First-principles data

r2SCAN+D3(BJ) run on V2W2S5Se3 (space group P3m1), substitutional P on the S site (site 1 of 5), 6.67% P-doped finished: unit-cell parameter a = 3.242 Å, c-axis length = 24.75 Å, mean distance between the dopant and its 3 nearest neighbours = 2.268 Å, ΔV/V (per-atom volumes) = 0.509 %
r2SCAN run on In5Ga2AlN8 (space group P3m1) finished: unit-cell parameter a = 3.394 Å, c-axis length = 22.23 Å
r2SCAN run on Ti2CSb (space group R-3m) finished: unit-cell parameter a = 3.234 Å, c-axis length = 20.13 Å, mass density = 6.272 g/cm3, average distance from each atom to its closest neighbor = 2.350 Å, min. internuclear distance = 2.147 Å
r2SCAN run on TaKO3 (space group Pm-3m), substitutional Cs on the K site, sublattice concentration 1/8 finished: unit-cell parameter a = 4.011 Å, mean distance between the dopant and its 12 nearest neighbours = 2.891 Å, ΔV/V (per-atom volumes) = 1.129 %
r2SCAN run on HgCd7S6Te2 (space group P3m1), substitutional As on the S site (site 1 of 6), sublattice concentration 1/18 finished: unit-cell parameter a = 4.276 Å, c-axis length = 28.09 Å, mean distance between the dopant and its 4 nearest neighbours = 2.584 Å, ΔV/V (per-atom volumes) = 0.239 %
rVV10 run on SnI2 (space group C2/m) finished: unit-cell parameter a = 14.30 Å, lattice parameter b = 4.494 Å, c-axis length = 11.06 Å; vs experiment: a = 14.17, b = 4.535 Å (X-ray diffraction, on the paper's own axes)
r2SCAN run on Ni2SrSi2 (space group I4/mmm) finished: unit-cell parameter a = 4.049 Å, c-axis length = 10.21 Å, mass density = 5.181 g/cm3, average distance from each atom to its closest neighbor = 2.478 Å, min. internuclear distance = 2.292 Å
r2SCAN run on InGa3P2As2 (space group Cm) finished: unit-cell parameter a = 13.28 Å, lattice parameter b = 4.005 Å, c-axis length = 6.955 Å, mass density = 4.882 g/cm3, average distance from each atom to its closest neighbor = 2.404 Å, lattice angle β of the conventional cell = 99.92 °
PBEsol run on Hg3ZrS2Cl6 (space group P21/c) finished: unit-cell parameter a = 6.736 Å, lattice parameter b = 7.481 Å, c-axis length = 12.92 Å, lattice angle β of the conventional cell = 90.31 °; vs experiment: a = 6.622, c = 12.908 Å (diffraction, on the paper's own axes)
r2SCAN run on Al9MoNbTa (space group Fmm2), substitutional Pb on the Al site (next to 8 Al, 2 Mo and 2 Nb), sublattice concentration 1/27 finished: unit-cell parameter a = 5.438 Å, lattice parameter b = 8.507 Å, c-axis length = 16.30 Å, mean distance between the dopant and its 12 nearest neighbours = 2.899 Å, ΔV/V (per-atom volumes) = 1.889 %
PBEsol run on Sn3GaAg4Sr2 (space group C222) (remark: doubtful: the k-mesh, or the interpolation on it, may be too coarse) finished: unit-cell parameter a = 6.372 Å, lattice parameter b = 6.405 Å, c-axis length = 11.65 Å
r2SCAN run on Al3Zr5N (space group P6_3/mcm) finished: unit-cell parameter a = 8.218 Å, c-axis length = 5.654 Å
r2SCAN run on Cu3LaGe2 (space group P6_3/mmc), substitutional Si on the Ge site, sublattice concentration 1/12 finished: unit-cell parameter a = 4.104 Å, c-axis length = 14.14 Å, mean distance between the dopant and its 10 nearest neighbours = 2.721 Å, ΔV/V (per-atom volumes) = -0.405 %
PBEsol run on UAsTe (space group P4/nmm) finished: unit-cell parameter a = 4.071 Å, c-axis length = 8.657 Å; vs experiment: a = 4.167, c = 8.764 Å (diffraction)
r2SCAN run on Cu3Mg2P (space group P6_3/mmc), substitutional Cd on the Mg site, sublattice concentration 1/12 finished: unit-cell parameter a = 4.992 Å, c-axis length = 7.730 Å, mean distance between the dopant and its 16 nearest neighbours = 2.927 Å, ΔV/V (per-atom volumes) = 0.536 %
HSE06 run on SrCaPI (space group R3m), Br substituting for I, 14.3% Br finished: unit-cell parameter a = 4.408 Å, c-axis length = 22.82 Å, mean distance between the dopant and its 6 nearest neighbours = 3.426 Å, ΔV/V (per-atom volumes) = -1.033 %